Calculated properties

Compound; Space group; Case; measured; Functional; Result
trigonal C6 Mo3 Ta1 W2; P3m1; +0.75% biaxial strain in the (0001) plane; -; r2SCAN; "unit-cell parameter a 2.956 angstrom; c 17.00 angstrom; density ρ 11.73 g/cm³; mean nearest-neighbour (NN) spacing 2.203 angstrom; shortest Ta–neighbor distance in the first coordination shell 2.271 angstrom; d_max from Ta to its first coordination shell 2.273 angstrom"
rhombohedral Ag4 Bi2 Ca1; R-3m; -; -; PBE; "unit-cell parameter a 4.860 angstrom; c 24.47 angstrom; density ρ 8.855 g/cm³; mean nearest-neighbour (NN) spacing 2.990 angstrom"
rhombohedral Ag1 Al1 Cu2; R-3m; at 16 GPa; -; PBE; "unit-cell parameter a 4.153 angstrom; c 20.41 angstrom; density ρ 8.561 g/cm³; mean nearest-neighbour (NN) spacing 2.473 angstrom; shortest Al–neighbor distance in the first coordination shell 2.514 angstrom; d_max from Al to its first coordination shell 2.839 angstrom"
tetragonal Ba2 Cu2 La1 O8 Ta1; P4/mmm; -; a = 3.967, c = 12.052 Å (diffraction); r2SCAN; "unit-cell parameter a 3.973 angstrom; c 12.06 angstrom; density ρ 7.410 g/cm³; mean nearest-neighbour (NN) spacing 2.146 angstrom"
EuGe2-type calcium disilicide; P-3m1; -0.75% biaxial strain in the (11-20) plane; "unstrained CaSi2 (P-3m1): a = 3.85, c = 5.2 Å (diffraction); unstrained CaSi2 (R-3m): density = 2.399 g/cm³ (X-ray)"; PBEsol; "unit-cell parameter a 3.852 angstrom; c 4.796 angstrom; density ρ 2.578 g/cm³; mean nearest-neighbour (NN) spacing 2.573 angstrom; shortest Si–neighbor distance in the first coordination shell 2.372 angstrom; d_max from Si to its first coordination shell 2.383 angstrom"
trigonal Ge2 Pb5 Si5; P3m1; at 8 GPa; -; LDA; "unit-cell parameter a 3.640 angstrom; c 24.19 angstrom; density ρ 7.906 g/cm³; mean nearest-neighbour (NN) spacing 2.474 angstrom; shortest Pb–neighbor distance in the first coordination shell 2.588 angstrom; d_max from Pb to its first coordination shell 3.171 angstrom"
W2Mo2S3Se5; P3m1; at 6 GPa; -; PBE+D3(BJ); "unit-cell parameter a 3.174 angstrom; c 23.86 angstrom; density ρ 8.383 g/cm³; mean nearest-neighbour (NN) spacing 2.448 angstrom; shortest W–neighbor distance in the first coordination shell 2.395 angstrom; d_max from W to its first coordination shell 2.515 angstrom"
monoclinic Cu3 O4 Ti1; P2/m; at 3 GPa; -; r2SCAN; "unit-cell parameter a 5.367 angstrom; unit-cell parameter b 2.941 angstrom; c 5.997 angstrom; density ρ 5.592 g/cm³; mean nearest-neighbour (NN) spacing 1.861 angstrom; shortest O–neighbor distance in the first coordination shell 1.789 angstrom"
trigonal Al2 Cu1 S5 Sn1; P3m1; at 4 GPa; -; rev-vdW-DF2; "unit-cell parameter a 3.527 angstrom; c 14.48 angstrom; density ρ 4.222 g/cm³; mean nearest-neighbour (NN) spacing 2.424 angstrom; shortest Al–neighbor distance in the first coordination shell 2.316 angstrom; d_max from Al to its first coordination shell 2.579 angstrom"
rhombohedral B2 Hg1 O6 Ti1; R-3; +1.5% biaxial strain in the (0001) plane; -; PBEsol; "unit-cell parameter a 4.916 angstrom; c 15.04 angstrom; density ρ 5.791 g/cm³; mean nearest-neighbour (NN) spacing 1.545 angstrom; shortest B–neighbor distance in the first coordination shell 1.384 angstrom; d_max from B to its first coordination shell 1.384 angstrom"
rhombohedral Ir1 Mo3 O8; R-3; -2.4% biaxial strain in the (0001) plane; -; PBE; "unit-cell parameter a 6.886 angstrom; c 8.786 angstrom; density ρ 8.397 g/cm³; mean nearest-neighbour (NN) spacing 2.007 angstrom; shortest Mo–neighbor distance in the first coordination shell 1.992 angstrom; d_max from Mo to its first coordination shell 2.044 angstrom"
orthorhombic Nb2 Pd3 Se8; Pbam; -1.2% uniaxial strain along [100]; -; PBEsol; "unit-cell parameter a 10.60 angstrom; unit-cell parameter b 15.09 angstrom; c 3.547 angstrom; density ρ 6.655 g/cm³; mean nearest-neighbour (NN) spacing 2.467 angstrom; shortest Se–neighbor distance in the first coordination shell 2.421 angstrom"
rhombohedral C2 N2 Ti3 V1; R3m; -; -; PBEsol; "unit-cell parameter a 2.981 angstrom; c 29.13 angstrom; density ρ 5.479 g/cm³; mean nearest-neighbour (NN) spacing 2.093 angstrom; shortest Ti–neighbor distance in the first coordination shell 2.079 angstrom; d_max from Ti to its first coordination shell 2.134 angstrom"
trigonal Co1 Cu2 Ni1; P3m1; -; -; PBE; "unit-cell parameter a 2.515 angstrom; c 8.344 angstrom; density ρ 8.890 g/cm³; mean nearest-neighbour (NN) spacing 2.485 angstrom; shortest Ni–neighbor distance in the first coordination shell 2.455 angstrom; d_max from Ni to its first coordination shell 2.557 angstrom"
triclinic Ag4 O5 Te1; P-1; +2% biaxial strain in the (010) plane; -; PBEsol; "unit-cell parameter a 6.138 angstrom; unit-cell parameter b 6.223 angstrom; c 8.606 angstrom; density ρ 7.541 g/cm³; mean nearest-neighbour (NN) spacing 2.062 angstrom; shortest Ag–neighbor distance in the first coordination shell 2.079 angstrom"
monoclinic Cd5 Pb1 S2 Se4; Cm; -; -; PBEsol; "unit-cell parameter a 18.70 angstrom; unit-cell parameter b 4.273 angstrom; c 8.726 angstrom; density ρ 5.584 g/cm³; mean nearest-neighbour (NN) spacing 2.601 angstrom; lattice parameter β (conventional cell) 101.3 °"
trigonal Lu1 O3 Sc1; P3m1; +2.4% biaxial strain in the (0001) plane; -; PBEsol; "unit-cell parameter a 3.536 angstrom; c 5.438 angstrom; density ρ 7.557 g/cm³; mean nearest-neighbour (NN) spacing 2.150 angstrom; shortest O–neighbor distance in the first coordination shell 2.058 angstrom; d_max from O to its first coordination shell 2.811 angstrom"
hexagonal Mo1 Nb1 S4; P-6m2; +2% biaxial strain in the (0001) plane; -; PBE+D3(BJ); "unit-cell parameter a 3.291 angstrom; c 11.91 angstrom; density ρ 4.713 g/cm³; mean nearest-neighbour (NN) spacing 2.448 angstrom; shortest Mo–neighbor distance in the first coordination shell 2.432 angstrom; d_max from Mo to its first coordination shell 2.432 angstrom"
tetragonal Al2 La1 O6 Y1; I-42m; -; -; r2SCAN; "unit-cell parameter a 5.272 angstrom; c 7.549 angstrom; density ρ 5.980 g/cm³; mean nearest-neighbour (NN) spacing 1.998 angstrom; shortest Al–neighbor distance in the first coordination shell 1.887 angstrom; d_max from Al to its first coordination shell 1.899 angstrom"
Mn4SeTe3; P4mm; -; -; rev-vdW-DF2; "unit-cell parameter a 4.063 angstrom; c 12.05 angstrom; density ρ 5.687 g/cm³; mean nearest-neighbour (NN) spacing 2.587 angstrom; shortest Te–neighbor distance in the first coordination shell 2.652 angstrom; d_max from Te to its first coordination shell 2.657 angstrom"
cubic Au1 Cd1 Cu1 La1; F-43m; at 8 GPa; -; PBEsol; "unit-cell parameter a 6.778 angstrom; density ρ 10.92 g/cm³; mean nearest-neighbour (NN) spacing 2.935 angstrom; shortest Cd–neighbor distance in the first coordination shell 2.935 angstrom; d_max from Cd to its first coordination shell 2.935 angstrom; relative volume variation -7.565 %"
silver subfluoride (Ag2F); P-3m1; -; a = 2.995, c = 5.712 Å (CdI2 type), density = 8.57 g/cm³; PBE; "unit-cell parameter a 3.045 angstrom; c 5.795 angstrom; density ρ 8.378 g/cm³; mean nearest-neighbour (NN) spacing 2.505 angstrom"
Nb2AsP; Cm; -; -; PBE; "unit-cell parameter a 12.07 angstrom; unit-cell parameter b 3.398 angstrom; c 6.841 angstrom; density ρ 7.194 g/cm³; mean nearest-neighbour (NN) spacing 2.561 angstrom; lattice parameter β (conventional cell) 106.3 °"
Ni2CuSn; Amm2; at 4.5 GPa; -; PBE; "unit-cell parameter a 4.259 angstrom; unit-cell parameter b 5.303 angstrom; c 9.258 angstrom; density ρ 9.518 g/cm³; mean nearest-neighbour (NN) spacing 2.557 angstrom; shortest Cu–neighbor distance in the first coordination shell 2.469 angstrom"
tetragonal Ge1 Mg1 O2; P4mm; -; -; rev-vdW-DF2; "unit-cell parameter a 3.840 angstrom; c 11.74 angstrom; density ρ 3.712 g/cm³; mean nearest-neighbour (NN) spacing 2.031 angstrom; shortest O–neighbor distance in the first coordination shell 1.937 angstrom; d_max from O to its first coordination shell 2.161 angstrom"
trigonal Ag2 Mn1 O4 Si1; P-3m1; +1.5% biaxial strain in the (0001) plane; -; PBE+D3(BJ); "unit-cell parameter a 2.804 angstrom; c 15.40 angstrom; density ρ 5.745 g/cm³; mean nearest-neighbour (NN) spacing 2.056 angstrom; shortest Si–neighbor distance in the first coordination shell 1.844 angstrom; d_max from Si to its first coordination shell 1.844 angstrom"
cubic ordered Al0.25Ga0.75Sb; P-43m; -; -; PBE; "unit-cell parameter a 6.220 angstrom; density ρ 4.990 g/cm³; mean nearest-neighbour (NN) spacing 2.693 angstrom"
tetragonal Cd3 In1; I4/mmm; at 8 GPa; -; PBE; "unit-cell parameter a 4.363 angstrom; c 8.694 angstrom; density ρ 9.071 g/cm³; mean nearest-neighbour (NN) spacing 3.079 angstrom; average of the 12 shortest interatomic distances from the In site 3.081 angstrom"
cubic In1 Ir4 Li1 O8; F-43m; -; -; PBE; "unit-cell parameter a 8.905 angstrom; density ρ 9.582 g/cm³; mean nearest-neighbour (NN) spacing 2.098 angstrom; shortest Li–neighbor distance in the first coordination shell 2.172 angstrom; d_max from Li to its first coordination shell 2.172 angstrom"
monoclinic O5 Ta1 V1; P21/m; -; -; PBEsol; "unit-cell parameter a 3.913 angstrom; unit-cell parameter b 3.723 angstrom; c 12.38 angstrom; density ρ 5.742 g/cm³; mean nearest-neighbour (NN) spacing 1.797 angstrom; lattice parameter β (conventional cell) 90.01 °"
orthorhombic Al1 As1 Pd1 Ti1; Pmn21; +0.8% uniaxial strain along [010]; -; PBE; "unit-cell parameter a 3.577 angstrom; unit-cell parameter b 5.871 angstrom; c 6.529 angstrom; density ρ 6.205 g/cm³; mean nearest-neighbour (NN) spacing 2.551 angstrom; shortest As–neighbor distance in the first coordination shell 2.562 angstrom"
cuprite (cuprous oxide); -; -; a = 4.263 Å, density = 6 g/cm³ (cubic, 298 K); LDA; "unit-cell parameter a 4.182 angstrom; density ρ 6.498 g/cm³; mean nearest-neighbour (NN) spacing 1.811 angstrom"